Q: What does DFT-HSE06 give for KLa2MnO5 (space group Immm, No. 71) (↑↑ spin arrangement)?
A: The largest on-site spin moment is 3.298 Bohr magnetons.

Q: What does DFT-HSE06 give for Cs2LiCrH6 (space group P-3m1, No. 164)?
A: The largest on-site spin moment is 2.989 Bohr magnetons.

Q: What does DFT-r2SCAN give for AgBa2Fe2N3 (space group Cc, No. 9)?
A: The largest on-site spin moment is 2.838 Bohr magnetons.

Task: estimate the DFT-r2SCAN result for KCuGaF6 (space group C2, No. 5).
Answer: largest on-site spin moment 0.782 Bohr magnetons and optical transition energy (median) 14.34 eV

Q: What does PBEsol+SOC give for URuGa5 (space group P4/mmm, No. 123) (remark: not the ground state; doubtful)?
A: The largest on-site spin moment is 0.853 Bohr magnetons.

Q: What does DFT-r2SCAN give for Cs2MnF2Cl4 (space group I4/mmm, No. 139)?
A: The largest on-site spin moment is 2.920 Bohr magnetons.

Task: estimate the SCAN result for LiMgFeO3 (space group Imm2, No. 44) (uniaxial strain ∥ [001]: +0.75%).
Answer: largest on-site spin moment 4.052 Bohr magnetons

Q: What does DFT-HSE06 give for CaLa2RhO6 (space group R-3, No. 148)?
A: The largest on-site spin moment is 0.747 Bohr magnetons.

Task: estimate the DFT-PBEsol result for CoGa2S4 (space group I-4) (spins up-up-down).
Answer: largest on-site spin moment 2.106 Bohr magnetons and energy relative to the state initialized with parallel spins -9.968 meV per Co atom

Task: estimate the mTASK result for K6Fe2O5 (space group Cm, No. 8) (uniaxial strain ∥ [001]: +1.6%) (remark: doubtful: the result may owe much to the strain of another method's geometry).
Answer: largest on-site spin moment 3.620 Bohr magnetons

Task: estimate the DFT-r2SCAN result for BaEuCu2Se2F2 (space group P4mm) (-1% biaxial strain in the (001) plane).
Answer: largest on-site spin moment 6.563 Bohr magnetons

Q: What does DFT-PBEsol give for rhombohedral lanthanum iron oxide (space group R-3c, No. 167) (uniaxial strain ∥ [11-20]: +2%)?
A: The largest on-site spin moment is 2.445 Bohr magnetons.
Measurements on unstrained LaFeO3 (Pnma) find an ordered moment of 4.4 μB (for Fe, 110 K, neutron powder diffraction).

Task: estimate the rMGGAC result for KMnCl3 (space group Pm-3m) (at 4 GPa).
Answer: largest on-site spin moment 4.469 Bohr magnetons
As measured, KMnCl3 (β, Pnma) at ambient pressure has an ordered moment of 3.78 μB (for Mn, spiral magnetic structure).

Task: estimate the PBEsol+SOC result for Mg6MnO8 (space group Fm-3m) (+1% uniaxial strain along [001], other dimensions held).
Answer: largest on-site spin moment 2.751 Bohr magnetons and maximum magnitude of the site-projected orbital moment 0.017 Bohr magnetons

Q: What does DFT (LDA) give for CeCoSb2 (space group P4/nmm, No. 129) (↑↑ spin arrangement)?
A: The largest on-site spin moment is 0.873 Bohr magnetons.

Task: estimate the DFT-PBEsol result for TiVO3 (space group R3c, No. 161).
Answer: largest on-site spin moment 1.626 Bohr magnetons